At the HISS level, HfGa2 (space group P6/mmm) shows a volume of 17.2 Å³ per atom. When HfGa2 (I41/amd) is measured, the volume is 17.36 Å³/atom (diffraction).
According to r2SCAN, B2 YIr (space group Pm-3m, #221) has a volume of 19.9 Å³ per atom. In the lab, it shows a volume of 19.65 Å³/atom (diffraction).